DFT results

Crystal  Space group  Functional  Result  experiment
LiNbO3-type ZnGeO3  R3c  hybrid DFT (HSE06)  magnetic moment 0.00 μB/atom  -
KTl2TaSe4  I-42m  r2SCAN+rVV10  magnetic moment 0.00 μB/atom  -
LiLaMgNiIn2  Cmcm  DFT (PBE)  formation energy -0.29 eV/atom  -
NaAgTe  P4/nmm  r2SCAN+rVV10  volume 25.0 Å³/atom  -
NbPtAu  Imm2  DFT (PBEsol)  resistivity at 300 K 21.9 μΩ cm  -
MgTa4H6  R-3m  DFT (r2SCAN)  formation energy -0.02 eV/atom  -
Li4WO5  I4  hybrid DFT (HSE06)  calculated least direct gap 5.03 eV; calculated band gap with spin-orbit coupling 4.88 eV; density 5.43 g/cm³; energy above competing phases 32 meV/atom  Li4WO5 (P-1): optical gap = 4.12 eV (powder, absorption onset in UV-Vis diffuse reflectance)
Au2S  Pn-3m  hybrid DFT (HSE06)  volume 24.9 Å³/atom  volume = 21.09 Å³/atom (diffraction)
LuAuO2  R-3m  r2SCAN+rVV10  volume 15.4 Å³/atom  -
ZrSiSe  P4/nmm  DFT (PBEsol)  formation energy -1.18 eV/atom  -
Zr2SiTe2  R-3m  phonons alone in r2SCAN, at 300 K  mean free path of electrons at 300 K in r2SCAN 11.5 nm  -
ZnGeN2  C222  hybrid DFT (HSE06)  volume 11.3 Å³/atom  ZnGeN2 (Pna21): volume = 11.40 Å³/atom (diffraction)
VBe4C3  R-3m  DFT (r2SCAN)  calculated band gap 0.00 eV  -
K2PtBi2  Cmcm  r2SCAN+rVV10  formation energy -0.39 eV/atom  -
Ca4Cu3H12  Im-3m  linear response in PBEsol  electron-phonon coupling λ 0.37  -
Sr4MgRh6Sb6  Im-3m  DFT (r2SCAN)  formation energy -0.78 eV/atom  -